formula & space group & theory & remark & result & experiment \\
\hline
Nb₂GaC (niobium gallium carbide) & R3̄m & SevenNet-0 (machine-learned potential) & - & bulk modulus 158 GPa & - \\
WTiNb2O8 & Cm & TM & doubtful: it includes the strain energy of another functional's geometry & ΔHf -2.51 eV atom⁻¹ & - \\
demicheleite-(Br) (bismuth sulfide bromide) & - & PET-MAD-S 1.6+D3(BJ) (machine-learned potential) & - & mean atomic volume 27.5 Å³/atom & volume = 26.00 Å³/atom (diffraction) \\
O₆PtSb₂Sr & R3 & PET-OMat-S (machine-learned potential) & doubtful: it relaxed to a cell whose proportions differ from the given one's by over 8% & C11 103.9 GPa; C12 54.26 GPa; C13 39.13 GPa; C33 71.39 GPa; C44 -5.47 GPa & - \\